compound & space group & system & method & remark & result & observed \\
\hline
rhombohedral Nb$_3$VC$_2$N$_2$ & R3m, No. 160 & - & optB86b-vdW & - & density of states within about 0.2 eV of the Fermi level 0.529 states/eV per atom & - \\
trigonal Al4S2SeTe & P3m1 & - & PBE+D3(BJ) & - & lowest optical phonon at the zone centre (negative if imaginary) 25.17 cm⁻¹ & - \\
orthorhombic FeGeSi & Cmmm, No. 65 & (001) biaxial strain, ε$_∥$ = -3%, ε$_⊥$ = 0 & PET-OMat-S (machine-learned potential) & - & energy relative to the unstrained cell 30.67 meV/atom; mean in-plane stress, positive in tension -13.14 GPa & - \\
Ge3SiO8 & P2 & -2.25% biaxial strain in the (100) plane, other dimensions held & DFT (PBEsol) & - & energy relative to the unstrained cell 19.22 meV/atom; mean in-plane stress, positive in tension -15.58 GPa & - \\
tetragonal RbCuAlN$_2$ & P$\bar{4}$m2, No. 115 & - & DFT-LDA & - & density of states within about 0.2 eV of the Fermi level 0.682 states/eV per atom; spin polarisation near the Fermi level 7.47 %; largest spin moment on one atom 0.081 μB & - \\
orthorhombic BiSeI & Pnma, No. 62 & +1.6% [010] uniaxial strain & PBE+D3(BJ) & - & volume 32.1 Å³/atom & unstrained BiSeI (Pnma): volume = 32.34 Å³/atom (293 K, diffraction) \\
monoclinic Na$_5$InSe$_2$S$_2$ & P2$_1$, No. 4 & +0.5% [001] uniaxial strain & DFT (PBEsol) & - & lattice constant a 6.806 Å; lattice constant b 9.070 Å; lattice constant c 7.937 Å; density 3.063 g/cm³; mean distance to the nearest neighbour 2.662 Å; shortest distance from Na to its first shell of neighbours 2.716 Å & - \\
CdHgTe2 & P-4m2 & - & DFT (PBEsol) & - & shear modulus (Hill average) 13.76 GPa; Young's modulus (Hill average) 37.21 GPa; elastic constant C11 64.60 GPa; elastic constant C12 25.15 GPa; elastic constant C13 36.58 GPa; elastic constant C33 52.51 GPa & - \\
cubic CdZnGa$_4$O$_8$ & F$\bar{4}$3m, No. 216 & under an applied pressure of 10 GPa & DFT (PBEsol) & - & volume 10.4 Å³/atom & - \\
monoclinic YAl$_3$O$_6$ & C2/m, No. 12 & (001) biaxial strain, ε$_∥$ = -3.6%, ε$_⊥$ = 0 & GLLB-SC & - & mean electron effective mass 0.47 m_e & - \\
rhombohedral In$_3$AlP$_4$ & R3m, No. 160 & - & DFT (PBEsol) & without LO-TO splitting & highest zone-center phonon frequency 429 cm-1 & - \\
rhombohedral NiCu$_3$Al & R3m, No. 160 & using the AgCu$_3$Al cell parameters & DFT (PBE) & - & calculated band gap 0.00 eV & - \\
InNbO4 & Cmmm & -1% biaxial strain in the (001) plane & DFT (PBEsol) & - & mean electron effective mass 0.67 m_e & - \\
tetragonal SnSi$_9$ & I$\bar{4}$m2, No. 119 & +1% [001] uniaxial strain & GFN1-xTB (tight binding) & - & calculated smallest direct gap 0.424 eV & - \\
1T-TiSe$_2$ & - & under an applied pressure of 2 GPa & LDA (VWN) & - & density of states within about 0.2 eV of the Fermi level 0.331 states/eV per atom; mean Fermi velocity 4.493 10⁵ m/s & - \\
Pb2CdSn3Te6 & P4/mmm & - & MACE-MPA-0 (machine-learned potential) & - & lowest optical phonon at the zone centre (negative if imaginary) -44.01 cm⁻¹ & - \\
PtZrTiS$_6$ & - & two-dimensional structure, +0.75% in-plane biaxial strain & DFT (PBE) & - & hole mass (harmonic mean over directions) 0.452 m_e; energy relative to the unstrained cell 0.762 meV/atom; mean in-plane stress, positive in tension 0.560 N/m & - \\
tetragonal CuAsSe$_2$ & I$\bar{4}$2d, No. 122 & - & DFT (PBE) & doubtful: it includes the strain energy of another functional's geometry & formation energy 0.01 eV/atom & CuAsSe2 (phase not stated): formation enthalpy = -73.8 kJ/mol (298 K, EMF) \\
orthorhombic AlGa$_2$N$_3$ & Imm2, No. 44 & ε$_{biax}$ = +1% in the (001) plane & DFT (PBEsol) & without LO-TO splitting & highest zone-center phonon frequency 687 cm-1 & - \\
trigonal BaGa$_2$H$_2$ & P$\bar{3}$m1, No. 164 & [0001] axis strained by +3%, remaining dimensions unchanged & DFT (PBEsol) & - & lowest optical phonon at the zone centre (negative if imaginary) 94.00 cm⁻¹ & - \\
monoclinic Pd$_2$Ni$_2$GeSi$_3$ & Pm, No. 6 & - & rSCAN & - & density of states within about 0.2 eV of the Fermi level 0.283 states/eV per atom & - \\
rhombohedral AlIn$_2$GaO$_6$ & R3, No. 146 & - & SevenNet-l3i5 (machine-learned potential) & - & bulk modulus 162 GPa & - \\
hexagonal KGeAsCl$_2$ & P$\bar{6}$m2, No. 187 & under an applied pressure of 3 GPa & DFT-LDA & - & density of states within about 0.2 eV of the Fermi level 1.002 states/eV per atom & - \\
polar orthorhombic ZrO$_2$ & - & - & DFT (PBEsol) & - & lowest optical phonon at the zone centre (negative if imaginary) 124.6 cm⁻¹; mean electronic relative permittivity 5.524; long-wavelength refractive index (mean over directions) 2.350 & ZrO2 (phase not stated): electronic permittivity = 4.8 (refractive index squared), refractive index = 2.13 \\